First-principles data

* SiSbSe₃ [R3̄]: rVV10 (remark: doubtful: the gap is so narrow that the bands may be inverted) directionally averaged hole effective mass (harmonic mean) 0.212 m_e
* Na2NiZnO4 [P2/m], +2.4% uniaxial strain along [100]: PBEsol+DMFT largest paramagnetic-state d-shell local moment at long times 0.250 μB, largest instantaneous d-electron local moment 1.213 μB, mass enhancement m*/m 1.196
* Mg₂SbAsO₆ [Cmcm]: r2SCAN directionally averaged hole effective mass (harmonic mean) 2.563 m_e, highest phonon frequency at q = 0 for the cell used in the calculation 964.2 cm^-1
* GaSb-I, +2.4% biaxial strain in the (111) plane: HSE06 calculated minimum direct band gap 0.364 eV [measured: unstrained GaSb (zinc blende, F-43m): band gap = 0.81 eV (0 K, low-temperature photoluminescence)]
* Cd₄MgSe₂Te₃ [I4̄m2]: HISS calculated band gap 1.97 eV
* YFI₂ [P6₃/mmc], -3% biaxial strain in the (11-20) plane: vdW-DF (remark: without LO-TO splitting) highest-frequency Γ mode without LO–TO splitting 298 cm^-1
* SrRhGa [P4/nmm], -0.75% biaxial strain in the (001) plane: MACE-MPA-0 (machine-learned potential) volume per atom 24.5 Å³/atom
* VW4 [R-3m]: PBEsol K_0 300 GPa
* RbAg₂PS₄ [I4̄2m]: SOGGA lowest ω_opt(Γ) (< 0 if imaginary) 25.70 cm^-1, ⟨ε_∞⟩ 6.373, orientationally averaged refractive index in the long-wavelength limit 2.525, birefringence (n_e − n_o) -0.166
* Ge₃S₂SeTe₃ [R3]: HSE06 (remark: doubtful: it includes the strain energy of another functional's geometry) formation energy per atom 0.06 eV atom⁻¹
* ordered AlP₀.₅As₀.₅ [P4̄m2], at 2 GPa: PET-MAD-S 1.6+D3(BJ) (machine-learned potential) mean phonon thermal conductivity κ_ph at a temperature of 300 K 71.77 W/m·K, lattice contribution to the thermal conductivity normal to the c axis at 300 K 76.00 W/m·K, phonon thermal conductivity along the c-axis at 300 K 63.32 W/m·K, mean phonon thermal conductivity κ_ph at 300 K, excluding phonon-isotope scattering 71.77 W/m·K
* Ga₂CuPdHf [I4̄m2], on the lattice of HfPdCuSi2: PET-OMat-S (machine-learned potential) (remark: without LO-TO splitting) highest-frequency Γ mode without LO–TO splitting 343 cm^-1
* In₂Ti₄CO [P3̄m1]: PET-OMat-S (machine-learned potential) single-crystal elastic constant C44 75.30 GPa, ν (Hill average) 0.260, v_L (polycrystal) 5.786 km s⁻¹, v_t (polycrystal) 3.296 km s⁻¹, θ_D from the mean sound velocity 442.3 K
* AlGaB₃N₅ [R3m], at 20 GPa: HSE06 (V − V_0)/V_0 -6.119 %
* SnAg₅ [P6̄2m], +1% biaxial strain in the (0001) plane: PET-OMat-S (machine-learned potential) (remark: without LO-TO splitting) highest-frequency Γ mode without LO–TO splitting 150 cm^-1
* 3C-SiC, +2.25% shear strain between [110] and [001]: AK13 ⟨ε_∞⟩ 6.392, orientationally averaged refractive index in the long-wavelength limit 2.528 [measured: unstrained SiC (3C, F-43m): electronic permittivity = 6.52 (index squared extrapolated to zero photon energy, refractive index extrapolation); unstrained SiC (β, F-43m): refractive index = 2.63 (at 589 nm)]